Calculated properties

Compound, Space group, System, experiment, Theory, Remark, Result
YPd2Al, No. 194, -, -, r²SCAN, -, "resistivity at 300 K of a square wire 8 nm wide in r2SCAN, with any correction for spin-orbit coupling 24.3 μΩ cm; Drude lifetime of the electrons at 300 K in r2SCAN, with any correction for spin-orbit coupling 11.1 fs; phonon-limited resistivity at 77 K by Ziman's formula in r2SCAN, with any correction for spin-orbit coupling 2.74 μΩ cm; plasma energy in r2SCAN, with any correction for spin-orbit coupling 5.17 eV; rise of the phonon-limited resistivity with temperature at 300 K in r2SCAN, with any correction for spin-orbit coupling 0.360 % per K; ratio of the highest to the lowest resistivity by direction in r2SCAN, with any correction for spin-orbit coupling 1.71"
KNi2In9, No. 191, -, -, r²SCAN, -, formation energy -0.20 eV/atom
Ti3Sn, No. 221, (111) face, -, r2SCAN+rVV10, -, surface energy 1.66 J/m2
Ga2SiTe, No. 115, -, -, r²SCAN, -, shear modulus 36 GPa; Young's modulus 90 GPa
Hf4ON, No. 14, (11-1) face, -, r²SCAN, -, surface energy 2.16 J/m2
ScTiO, P4/nmm, -, -, PBEsol, -, formation energy -2.04 eV/atom
HfPd, No. 63, -, formation enthalpy = -134.8 kJ/mol (high-temperature mixing calorimetry at 1400 K), r²SCAN, -, formation energy -0.68 eV/atom
RbErO2, No. 166, -, -, r2SCAN+rVV10, 4f levels left out, theoretical band gap 4.11 eV
Mo3N2, No. 166, (10-14) face, -, r²SCAN, -, surface energy 2.75 J/m2
defect chalcopyrite cadmium selenogallate, No. 82, -, volume = 25.28 Å³/atom (diffraction), r²SCAN, -, volume 26.1 Å³/atom
Sr2Cu6P5, No. 139, -, "volume = 16.06 Å³/atom (293 K, diffraction)", r²SCAN, -, volume 15.8 Å³/atom
half-Heusler TaCoSn, -, "(210) face, NSP calculation", -, r²SCAN, -, surface energy 2.61 J/m2
MnTi2S6, No. 164, -, -, HSE06, -, theoretical band gap 0.69 eV
YAuO3, No. 57, (100) face, -, r²SCAN, -, surface energy 0.98 J/m2
Li2NiMn(PO4)2, No. 11, -, -, r2SCAN+U, -, magnetic moment 0.00 μB/atom
Ho5BeS4, No. 87, (001) face, -, r²SCAN, -, work function 2.93 eV